Calculated properties

At the GGA-PBE level, Hf<sub>2</sub>TiNbN<sub>4</sub> (hafnium titanium niobium nitride) [Imma, orthorhombic] (ordered, space group Imma, 46% unlike pairs) shows a cell volume per atom of 11.0 Å3/atom.

At the GGA-PBE level, InSc<sub>2</sub>GaN<sub>4</sub> (indium scandium gallium nitride) [I-4m2, tetragonal] shows a cell volume per atom of 11.5 Å3/atom.

At the DFT-LDA level, intermetallic Rh<sub>2</sub>Ni [P-3m1, trigonal] shows a cell volume per atom of 12.3 Å3/atom.

At the PBE+D3(BJ) level, ordered W<sub>0.5</sub>Mo<sub>0.5</sub>S<sub>2</sub> [P-6m2, hexagonal] (+2.25% (0001) biaxial strain) shows a cell volume per atom of 18.0 Å3/atom.

Measurements on unstrained CuS (P63/mmc) find a volume of 16.96 Å³/atom (295 K, diffraction). According to GGA-PBE, hexagonal CuS (+3.6% [0001] uniaxial strain) has a cell volume per atom of 17.8 Å3/atom.

Measurements on unstrained PbTiO3 (P4mm) find a volume of 12.67 Å³/atom (158 K, diffraction). At the GGA-PBEsol level, PbTiO<sub>3</sub> (lead titanium oxide) [P4mm, tetragonal] (+1.2% (001) biaxial strain) shows a cell volume per atom of 12.6 Å3/atom.

Experiment gives unstrained CsO3Cl (R3m) a volume of 19.67 Å³/atom (298 K, diffraction). At the GGA-PBEsol level, CsO<sub>3</sub>Cl [Pnma, orthorhombic] (+1.2% (001) biaxial strain) shows a cell volume per atom of 22.3 Å3/atom.

According to GGA-PBEsol, intermetallic FeCo<sub>3</sub> [P4/mmm, tetragonal] (-1% (001) biaxial strain) has a cell volume per atom of 10.5 Å3/atom.

According to PET-OMAD-S (machine-learned potential), ordered Ga<sub>0.75</sub>Al<sub>0.25</sub>N [Pm, monoclinic] (-2% (001) biaxial strain) has a cell volume per atom of 10.9 Å3/atom.

According to r²SCAN, ZrTiWSi6 [P2] (-0.75% biaxial strain in the (001) plane) has a cell volume per atom of 14.4 Å3/atom.

At the GGA-PBE level, Na<sub>3</sub>NbO<sub>8</sub> (sodium niobium oxide) [I-42m, tetragonal] (+2% (001) biaxial strain) shows a cell volume per atom of 13.3 Å3/atom.

According to GGA-PBE, GaAlP2 [R3m] (+1% biaxial strain in the (11-20) plane) has a cell volume per atom of 21.2 Å3/atom.

According to GGA-PBE, Mn<sub>2</sub>CoCuSb<sub>2</sub> (manganese cobalt copper antimonide) [R3m, rhombohedral] has a cell volume per atom of 17.5 Å3/atom.

At the GGA-PBE level, Ga<sub>3</sub>Al<sub>3</sub>NAs<sub>5</sub> [Pmm2, orthorhombic] shows a cell volume per atom of 21.3 Å3/atom.

At the optB88-vdW level, TiSi (titanium silicide) [Cmmm, orthorhombic] shows a cell volume per atom of 14.7 Å3/atom.

According to PET-OMAD-S (machine-learned potential), intermetallic HfTa<sub>3</sub> [P-6m2, hexagonal] has a cell volume per atom of 18.8 Å3/atom.

At the r²SCAN+D3(BJ) level, ZnSnO<sub>2</sub> (zinc tin oxide) [P4mm, tetragonal] (P = 2 GPa) shows a cell volume per atom of 15.6 Å3/atom.

At the GGA-PBEsol level, the mercury iron aluminum selenide HgFeAl4Se8 [F-43m, No. 216] shows a cell volume per atom of 21.8 Å3/atom.

Experimentally, SrNbO3 (Pnma) has a volume of 13.07 Å³/atom (diffraction). At the GGA-PBEsol level, tetragonal SrNbO<sub>3</sub> shows a cell volume per atom of 13.1 Å3/atom.

According to GGA-PBEsol, ordered W<sub>0.6</sub>Mo<sub>0.4</sub>Si<sub>2</sub> [C2/m, monoclinic] has a cell volume per atom of 13.3 Å3/atom.

According to GGA-PBE, RuNiGe<sub>2</sub> (ruthenium nickel germanide) [P4/mmm, tetragonal] (-1.5% (001) biaxial strain) has a cell volume per atom of 13.4 Å3/atom.

At the MACE-MPA-0 (machine-learned potential) level, In<sub>3</sub>GaAl<sub>2</sub>Sb<sub>6</sub> (indium gallium aluminum antimonide) [P-4m2, tetragonal] shows a cell volume per atom of 32.8 Å3/atom.

At the GGA-PBE level, Tl<sub>2</sub>Ga<sub>2</sub>SeTe<sub>3</sub> [Cmcm, orthorhombic] shows a cell volume per atom of 31.3 Å3/atom.

According to rev-vdW-DF2, AlB<sub>2</sub>N<sub>3</sub> [P3m1, trigonal] (P = 3 GPa) has a cell volume per atom of 8.0 Å3/atom.

At the GGA-PBEsol level, CsLaMoO<sub>5</sub> (cesium lanthanum molybdenum oxide) [P4/nmm, tetragonal] shows a cell volume per atom of 18.6 Å3/atom.

At the GGA-PBE level, ordered Si<sub>2.5</sub>Ge<sub>0.5</sub>C<sub>2</sub> [Cm, monoclinic] shows a cell volume per atom of 12.1 Å3/atom.

According to GGA-PBE, intermetallic NiPt [R-3m, rhombohedral] (ISPIN = 1) has a cell volume per atom of 13.5 Å3/atom.

As measured, unstrained NiBr2 (R-3m) has a volume of 24.21 Å³/atom (diffraction). At the CHGNet 0.3.0+D3(BJ) (machine-learned potential) level, NiBr2 [R-3m] (+1.6% biaxial strain in the (0001) plane) shows a cell volume per atom of 22.4 Å3/atom.

At the GGA-PBE level, intermetallic BaNi<sub>3</sub>Tl<sub>6</sub> [Cmcm, orthorhombic] shows a cell volume per atom of 24.2 Å3/atom.

At the PET-OMat-S (machine-learned potential) level, Pb2ZrTiO6 [I4/m] shows a cell volume per atom of 13.5 Å3/atom.

At the GGA-PBE level, Pb4HgSeTe4 [R3m] shows a cell volume per atom of 33.4 Å3/atom.

According to r²SCAN, NiIn3 [P63/mmc] has a cell volume per atom of 23.5 Å3/atom.